Computed values

## rhombohedral CdZn3O4 (space group No. 160), -2.4% biaxial strain in the (11-20) plane
HSE06 results
calculated minimum direct band gap: 1.677 eV
mean in-plane stress σ∥ (positive = tensile): -4.650 GPa
experimental value: CdZn3O4 (alloy, P63mc): band gap = 2.46 eV (film, near-band-edge luminescence)

## rhombohedral SrSb2SnO6 (space group No. 146), +4.5% uniaxial strain along [0001], other dimensions held
rMGGAC results
calculated minimum direct band gap: 3.786 eV

## rhombohedral Li2PbGeCl6 (space group No. 146)
evGW@r2SCAN results
calculated minimum direct band gap: 6.340 eV

## orthorhombic HfO2 (hafnium(IV) oxide) (space group No. 60), on the lattice of TiO2
revM06 results
calculated minimum direct band gap: 8.569 eV
experimental value: unstrained HfO2 (monoclinic, P21/c): smallest direct gap = 5.61 eV (powder, 300 K, diffuse reflectance)

## trigonal Al3PSb2 (space group No. 156)
LDA results
remark: doubtful: the gap is so narrow that the bands may be crossed or inverted
calculated minimum direct band gap: 0.050 eV

## trigonal FrLi3S2 (space group No. 164), +2% biaxial strain in the (10-10) plane, other dimensions held
PBEsol results
calculated minimum direct band gap: 2.647 eV

## 4H-Ge (space group P63/mmc), -1.6% uniaxial strain along [11-20]
r2SCAN0 results
calculated minimum direct band gap: 1.396 eV

## monoclinic Mg2Si2P3Sb (space group No. 5), on the lattice of Mg2Si2P3As
DD-r2SCANH results
calculated minimum direct band gap: 1.609 eV